First-principles data

Zn7S3Se2Te2 (Imm2) by SevenNet-l3i5 (machine-learned potential) => enthalpy of formation -0.66 eV atom⁻¹
NbMoPt₄Si₆ (Pm) by PBEsol => shortest Si nearest-neighbour distance 2.393 Å, longest Si bond length in the first coordination shell 2.726 Å
HfNBr (Pmmn) by PET-OMat-S+D3(BJ) (machine-learned potential) => cell volume per atom 20.9 Å³ per atom; vs experiment: volume = 21.12 Å³/atom (diffraction)
γ′-AlNi3 (Pm-3m) by SevenNet-l3i5 (machine-learned potential) => enthalpy of formation -0.46 eV atom⁻¹; vs experiment: formation enthalpy = -153.1 kJ/mol (cubic, 298 K)
ordered Al₀.₇₅In₀.₂₅N (Pm3̄m) by PET-OMat-S (machine-learned potential) => cell volume per atom 9.8 Å³ per atom
ZrSi₅N₈ (I4̄) by PET-OMat-S (machine-learned potential) => enthalpy of formation -1.02 eV atom⁻¹
BaAlGeH (P3m1), uniaxial strain ∥ [0001]: -1.5% by PBEsol => cell volume per atom 20.4 Å³ per atom; vs experiment: unstrained BaAlGeH (P3m1): volume = 21.32 Å³/atom (300 K, diffraction)
Ba2TiSnO6 (P4/mmm) by LAK (remark: doubtful) => effective mass of electrons 0.75 m₀
Na₂CrO₂ (Immm) by SevenNet-l3i5 (machine-learned potential) => frequency of the lowest Γ-point optical mode (negative values denote imaginary frequencies) 149.9 1/cm
fcc Al, initial structure: fcc by LDA => density of states within about 0.2 eV of the Fermi energy 0.402 states/eV per atom, mean Fermi speed 14.34 10⁵ m/s, VRH shear modulus G 30.46 GPa, Young's modulus (Voigt–Reuss–Hill average) 81.61 GPa, ΔE vs. HCP -31.82 meV per atom; vs experiment: shear modulus = 26.2 GPa (high purity, annealed), Young's modulus = 69 GPa (293 K)
stannite Cu2CdGeSe4 (I-42m), -1.5% biaxial strain in the (110) plane by PBEsol => energy relative to the unstrained structure 3.627 meV per atom, avg. in-plane stress (+ = tension) -1.664 GPa
Pb₂ZrTiO₆ (Cm) by PBEsol => bulk modulus B_0 117 GPa; vs experiment: PbZr0.5Ti0.5O3 (alloy): bulk modulus = 76 GPa (ceramic, sample possibly porous)
SrAg2As2 (I4/mmm) by PBE => density of states within about 0.2 eV of the Fermi energy 0.382 states/eV per atom
Ti₆SnSb (P6̄m2), at a pressure of 7.5 GPa by WC => density of states within about 0.2 eV of the Fermi energy 1.163 states/eV per atom
HgI₂, 2D sheet by r2SCAN => electron affinity 4.23 eV
ScMn₂ (P6₃/mmc) by LDA => enthalpy of formation -0.20 eV atom⁻¹